First-principles data

Calculations on antiperovskite Li₃SeH with DFT-HSE06 yield a volume per atom of 12 Å³ per atom.
With r²SCAN+D4, we obtain for C₂HgN₂Te₂ (C2/m) a volume per atom of 25 Å³ per atom.
Calculations on MoAs2 (Cmc21) (+2% biaxial strain in the (001) plane) with DFT-PBEsol yield a volume per atom of 17 Å³ per atom. In the lab, unstrained MoAs2 (C2) shows a volume of 16.77 Å³/atom (diffraction).
Calculations on Hf₄CN₃ (C2/c) with PET-OMAD-S (machine-learned potential) yield a volume per atom of 12 Å³ per atom.
With DFT-PBEsol, we obtain for SrPbH₂O₂ClBr (P3m1) (+1.6% uniaxial strain along [11-20]) a volume per atom of 19 Å³ per atom.
With DFT-HSE06, we obtain for BaCe₄Y₄ (I4/mmm) a volume per atom of 34 Å³ per atom.
With DFT-PBEsol, we obtain for CoAl₅ (P-62m) a volume per atom of 14 Å³ per atom.
Calculations on Gd3Si7 (Cmmm) with HSEsol yield a volume per atom of 19 Å³ per atom.
Calculations on Ag₂ZnSiSSe₃ (Cm) with DFT-PBEsol yield a volume per atom of 23 Å³ per atom.
Calculations on SrBr2 (P63/mmc) with AM05 yield a volume per atom of 29 Å³ per atom. Measurements on SrBr2 (P4/n) find a volume of 32.22 Å³/atom (diffraction).
With DFT-r2SCAN, we obtain for SrZrSb₂ (R-3m) a volume per atom of 30 Å³ per atom.
Calculations on Mo2Mn2FeCoGa2 (P-4m2) with PET-OMat-S (machine-learned potential) yield a volume per atom of 13 Å³ per atom.
Calculations on HfTiVTe₆ (P3m1) (+1.6% biaxial strain in the (0001) plane) with rev-vdW-DF2 yield a volume per atom of 28 Å³ per atom.
Calculations on C₁₅Bi₂O₁₅W₃ (P-1) (at 2 GPa) with DFT (LDA) (remark: doubtful: the cell isn't fully relaxed) yield a volume per atom of 14 Å³ per atom. As measured, C15Bi2O15W3 (P-1) at ambient pressure has a volume of 17.61 Å³/atom (diffraction).
Calculations on Zr2Sn2S5Se3 (P3m1) with rev-vdW-DF2 yield a volume per atom of 24 Å³ per atom.
Calculations on C₆H₂Br₂N₂O (P2₁2₁2₁) (at 4 GPa) with PET-OMat-S+D3(BJ) (machine-learned potential) yield a volume per atom of 12 Å³ per atom. Experimentally, C6H2Br2N2O (P212121) at ambient pressure has a volume of 13.87 Å³/atom (200 K, diffraction).